Computed values

La2Cu2SbP [P-6m2], on the lattice of La2Pt2SbP by r²SCAN (remark: doubtful) -> resistivity ρ at 300 K 173.3 uOhm cm
tetragonal titanium aluminum germanide Ti₄AlGe [I422, #97] by r²SCAN -> lowest q = 0 optical phonon frequency ν_opt (minus sign if imaginary) 116.0 cm^-1
tetragonal Ca-Mg-Zn-In compound CaMgZn₂In [I4̄m2, #119], at the lattice parameters of CaMgZn₂Al by rVV10 -> electronic density of states near the Fermi level (within about 0.2 eV) 0.479 states/eV per atom
orthorhombic cobalt aluminum silicide Co₂AlSi [Immm, #71] by AM05 -> calculated electronic band gap 0.00 eV
GaAlAsBi [P3m1] by GGA-PBEsol -> G_VRH 25.22 GPa, Hill-averaged Young's modulus 65.17 GPa, c11 86.01 GPa, c12 38.24 GPa, c13 28.74 GPa, c33 107.5 GPa
tetragonal Ti-Pd-Cd compound TiPd₂Cd [P4/mmm, #123] by HSE -> electronic density of states near the Fermi level (within about 0.2 eV) 0.516 states/eV per atom, mean Fermi velocity ⟨v_F⟩ 4.859 10⁵ m/s
orthorhombic BaCaIrAgN [Imma, #74], biaxially strained by +0.5% in the (001) plane by HSE (remark: without LO-TO splitting) -> highest phonon wavenumber at q = 0 (without LO–TO splitting) 801 cm^-1
BaCoNiAs2 [I-4m2] by GGA-PBEsol -> average volume per atom 19.0 Å³ per atom
tetragonal zirconium niobium carbide ZrNb₅C₆ [P4/mmm, #123] by GGA-PBEsol -> density 7.709 g cm⁻³, average nearest-neighbor distance 2.221 Å, lattice constant a 3.173 Å, cell length c 13.43 Å, Nb-site bond length averaged over the 6 nearest neighbours 2.239 Å
AgInGeTe3S [P1] by HSE -> calculated electronic band gap 1.47 eV
orthorhombic SiC [Pnnm, #58] by PET-OMAD-S (machine-learned potential) (remark: without LO-TO splitting) -> highest phonon wavenumber at q = 0 (without LO–TO splitting) 949 cm^-1 [expt.: SiC (3-layer polytype, F-43m): highest zone-centre phonon = 795 cm⁻¹ (Raman)]
cubic nickel copper carbide Ni₆Cu₂C [Fm3̄m, #225] by PET-OMat-S (machine-learned potential) (remark: without LO-TO splitting) -> highest phonon wavenumber at q = 0 (without LO–TO splitting) 656 cm^-1